DFT results

MACE-MPA-0 (machine-learned potential) run on Ni2Te3 (space group R-3, rhombohedral) finished: GH = 28.61 GPa, polycrystalline Young's modulus (Hill) = 74.46 GPa, stiffness matrix element C11 = 118.7 GPa, stiffness matrix element C12 = 53.10 GPa, stiffness matrix element C13 = 39.66 GPa, stiffness matrix element C33 = 77.80 GPa
EAM (force field) run on Al2AgCo (space group Fm-3m, cubic), pressurized to 10 GPa finished: volume = 13.6 Å³ per atom
MS-B86bl run on In2Hf2C (space group R-3m, rhombohedral), +3% isotropic strain within the (0001) plane finished: electronic density of states near the Fermi level (within about 0.2 eV) = 0.367 states/eV per atom
PBEsol run on PdLa4O7 (space group C2/m, monoclinic), ε_[100] = -3%, uniaxial (remark: doubtful: the gap is so narrow that the bands may be inverted) finished: electron band mass = 0.47 m_e
HSE06 run on Al3Cu2Co (space group P-3m1, trigonal) finished: calculated band-gap energy = 0.00 eV
MACE-MPA-0 (machine-learned potential) run on Ti3V3MoNi (space group R-3) finished: lowest ω_opt(Γ) (< 0 if imaginary) = 80.97 cm-1
PET-OMAD-S (machine-learned potential) run on HgCdTl4S4 (space group P2/m, monoclinic) finished: GH = 10.77 GPa, polycrystalline Young's modulus (Hill) = 27.35 GPa, νH = 0.269, polycrystalline P-wave velocity = 2.073 km/s, vt (polycrystal) = 1.165 km/s, ΘD (elastic) = 129.7 K
r²SCAN run on Cs2Cu2HfSe4 (space group C222) finished: ΔEf = -1.17 eV/atom
HSE06+D3(BJ) run on C6H8N3O5Re (space group P-1, triclinic), pressurized to 6 GPa finished: volume = 8.3 Å³ per atom; vs observed: C6H8N3O5Re (P-1) at ambient pressure: volume 10.56 Å³/atom (292 K, diffraction)
rev-vdW-DF2 run on Sb4S2Se3Te (space group Pm, monoclinic) finished: strong-absorption onset (α = 10 μm⁻¹) = 1.126 eV, R at 589 nm = 62.05 %, 589 nm refractive index = 5.920, imaginary part of the refractive index at 589 nm = 3.809, imaginary part of the refractive index at 193 nm = 1.418
r²SCAN run on Ni4Pt3 (space group Immm, orthorhombic), treated as non-magnetic finished: electronic density of states near the Fermi level (within about 0.4 eV) = 1.774 states/eV per atom, ΔE relative to the ferromagnetic (FM) start = 129.3 meV per Ni atom
PBEsol+D3(BJ) run on Sn3Ag2Sr (space group P6/mmm, hexagonal) finished: electronic density of states near the Fermi level (within about 0.2 eV) = 0.350 states/eV per atom